DFT (PBEsol) run on tetragonal Fe3CoPt2 in P4/mmm finished: formation energy from the elements = -0.11 eV per atom
r2SCAN meta-GGA run on orthorhombic LaTiNi2 in Amm2, in the unit cell of LaScNi2 finished: mean Fermi speed = 2.724 10⁵ m/s, direction-averaged Drude plasma frequency = 3.507 eV, directionally averaged resistivity–mean free path product = 13.95 10⁻¹⁶ Ω m²
DFT (PBEsol) run on monoclinic K2TiCl2I4 in C2/m, in the unit cell of K2HfCl2I4 finished: calculated lowest direct bandgap = 0.757 eV
HSE12s run on tetragonal Mg2InBi in P4/mmm finished: mean atomic volume = 25.1 Å³/atom
PET-OMAD-S+D3(BJ) (machine-learned potential) run on ICl3 in P-1 finished: mean atomic volume = 27.6 Å³/atom [experimental value: volume = 29.24 Å³/atom (123 K, diffraction)]
HSE06 hybrid DFT run on triclinic AgZn3InSe5 in P1 finished: calculated lowest direct bandgap = 1.741 eV
DFT (PBEsol) run on KRb3Ge2As4 in Cm finished: longitudinal wave speed cL in a polycrystal = 2.909 km s⁻¹, transverse acoustic velocity vT in polycrystalline form = 1.543 km s⁻¹, elastic-constant Debye temperature TD = 161.3 K
HSE06 hybrid DFT run on tetragonal LiSrAs in P4/nmm finished: mean atomic volume = 23.3 Å³/atom [experimental value: LiSrAs (Pnma): volume = 23.13 Å³/atom (295 K, diffraction)]